First-principles data

Nb (Im-3m); PBE; bulk modulus B: 173 GPa; vs measured: bulk modulus = 170 GPa
KAgTe (P4/nmm), +0.5% uniaxial strain along [100]; PBE; volume: 31.6 A^3/atom